Ti2NbCo8Al (space group Fmmm), +2% biaxial strain in the (001) plane, other dimensions held by DFT (r2SCAN) → average nearest-neighbor distance 2.500 Å, shortest Nb nearest-neighbour distance 2.467 Å, longest center-to-vertex distance in the Nb coordination polyhedron 2.782 Å
Al₂SnO₄ (space group Cmcm, #63) by DFT-PBEsol → crystallographic density D_x 5.348 g cm⁻³, average nearest-neighbor distance 1.986 Å, a-axis length 2.989 Å, b-axis length 9.892 Å, c-axis lattice parameter 9.940 Å, mean Sn-site bond distance (CN = 6) 2.496 Å
Mo₃NbCN₃ (space group P3m1, #156), (0001) biaxial strain, ε_∥ = +2.4%, ε_⊥ = 0 by AM05 → DOS within ~0.2 eV of E_F 0.368 states/eV per atom
Ga4NP2As (space group Cm) by DFT (r2SCAN) → shortest N nearest-neighbour distance 1.976 Å, longest center-to-vertex distance in the N coordination polyhedron 2.137 Å
LaVSe4 (space group I41/a) by optPBE-vdW → minimum optical phonon frequency ω_min at the Γ point (imaginary modes negative) 25.06 cm-1
TeP₂ (space group P3̄m1, #164), pressure: 1 GPa by HSE06+D3(BJ) → computed electronic band gap 0.00 eV
Al₂Zr₂Sc₄SiC (space group I4/mmm, #139), -2.4% [100] uniaxial strain by MGGAC → DOS within ~0.2 eV of E_F 0.430 states/eV per atom
MoV₂O₈ (space group C2/m, #12), pressure: 6 GPa by DFT (r2SCAN) → atomic volume 12.1 Å³/atom [experiment: MoV2O8 (Cmm2) at ambient pressure: volume 13.18 Å³/atom (diffraction)]
Zn₃Hg₂Se₃Te₂ (space group R3m, #160) by DFT (r2SCAN) → a-axis length 4.264 Å, c-axis lattice parameter 52.77 Å, crystallographic density D_x 6.531 g cm⁻³, average nearest-neighbor distance 2.574 Å
Bi₂PbO₆ (space group P3̄1m, #162) by WC → atomic volume 16.3 Å³/atom
NdNaO₂ (space group R3̄m, #166) by SevenNet-l3i5 (machine-learned potential) → enthalpy of formation -2.62 eV/atom
Al₂Ru (space group Fm3̄m, #225) by SCAN+rVV10 → enthalpy of formation -0.44 eV/atom
C₂₆H₁₂Se₈ (space group P1̄, #2), in the unit cell of C₂₆H₁₂S₈ by rVV10 (remark: doubtful) → direction-averaged hole mass m_h (harmonic mean) 0.799 m0
Zr₂Nd₂O₇ (space group C2/m, #12), in the unit cell of Gd₂Zr₂O₇ by DFT-PBEsol → average nearest-neighbor distance 2.027 Å, mean Nd-site bond distance (CN = 6) 2.320 Å
Zn₃S₂Se (space group P4̄m2, #115) by SCAN (remark: doubtful: it includes the strain energy of another functional's geometry) → enthalpy of formation -0.91 eV/atom
NbZnAgO₄ (space group I4̄, #82) by hybrid DFT (HSE06) → computed electronic band gap 3.72 eV
tetragonal CaTiO3 (space group I4/mcm), +0.8% uniaxial strain along [100] by GW (G0W0@r²SCAN) → computed lowest direct band-gap energy E_dir 3.959 eV [experiment: unstrained CaTiO3 (orthorhombic perovskite, Pnma): smallest direct gap 3.5 eV (Gamma-Gamma, approximate)]
SbAlPAs (space group I4₁md, #109) by DFT (LDA) → DOS within ~0.2 eV of E_F 0.337 states/eV per atom
Ge₂Sn₄Se₅Te (space group P3m1, #156), +1.5% shear, axes [11̄00] and [112̄0] by DFT (r2SCAN) → computed electronic band gap 0.28 eV
Mo₄Al₂Nb₃ (space group P3̄m1, #164) by DFT-PBEsol → incompressibility 195 GPa
Hg₃MgSSe₃ (space group P3m1, #156) by PET-OMat-S (machine-learned potential) → minimum optical phonon frequency ω_min at the Γ point (imaginary modes negative) 20.59 cm-1
Ba2Zn2In (space group C2/c) by PET-OMAD-S (machine-learned potential) → enthalpy of formation -0.26 eV/atom
C₂₈H₂₆Ge₂ (space group P1̄, #2) by GLLB-SC → conduction-band effective mass 3.75 m0
ZnPd₂Cd (space group Fm3̄m, #225) by hybrid DFT (HSE06) (remark: without LO-TO splitting) → ω_max(Γ) 176 cm-1
Sn₆AuNi (space group R3̄, #148) by DFT-PBEsol (remark: without LO-TO splitting) → ω_max(Γ) 233 cm-1
PbZn2SnS4 (space group Pmmm) by DFT-PBEsol → DOS within ~0.2 eV of E_F 0.203 states/eV per atom
Al₂Ho (space group Fd3̄m, #227) by DFT-PBEsol (remark: not the ground state) → DOS within ~0.2 eV of E_F 5.449 states/eV per atom, spin polarisation near the Fermi level -88.58 %, max. atomic spin moment m_s 3.541 μ_B [experiment: ordered moment 8.6 μB (for Ho, polarized neutron diffraction)]
In₂Sr₃O₆ (space group I4/mmm, #139) by hybrid DFT (HSE06) → a-axis length 4.118 Å, c-axis lattice parameter 20.46 Å, crystallographic density D_x 5.634 g cm⁻³, average nearest-neighbor distance 2.182 Å
Sn₂Zn₂SiO₈ (space group C2/m, #12) by MACE-MPA-0 (machine-learned potential) → enthalpy of formation -1.81 eV/atom
FeLaSi₃ (space group I4mm, #107), -4.5% [110] uniaxial strain by MACE-MPA-0 (machine-learned potential) → atomic volume 16.7 Å³/atom
Ga₃InP₄ (space group P3m1, #156) by DFT (LDA) → conduction-band effective mass 0.16 m0
F (space group I4/m, #87) by rev-vdW-DF2 (remark: doubtful) → direction-averaged hole mass m_h (harmonic mean) 5.691 m0